- BaLaZn2Ge2 [P-3m1]: AM05 ΔE_f -0.6 eV per atom
- La3AlO [Pm-3m]: MACE-MPA-0 (machine-learned potential) ΔE_f -1.4 eV per atom
- Pt5S3Se5Te2 [P3m1]: r2SCAN+rVV10 (remark: doubtful: it includes the strain energy of another functional's geometry) ΔE_f -0.4 eV per atom
- ScInN2 [I4_1/amd]: r2SCAN+rVV10 (remark: doubtful: it includes the strain energy of another functional's geometry) ΔE_f -1.1 eV per atom
- Ta2W3Mn [R-3m]: MACE-MPA-0 (machine-learned potential) ΔE_f 0.0 eV per atom
- Ga2SbSe4 [I4/m]: DFT-r2SCAN ΔE_f -0.4 eV per atom
- alpha-AlF3 [R-3c]: OFR2 ΔE_f -3.5 eV per atom [experiment: formation enthalpy = -1510 kJ/mol (298 K, Kubaschewski thermochemical tables)]
- NiPtCuAl [Pmmm]: DFT-HSE06 ΔE_f -0.6 eV per atom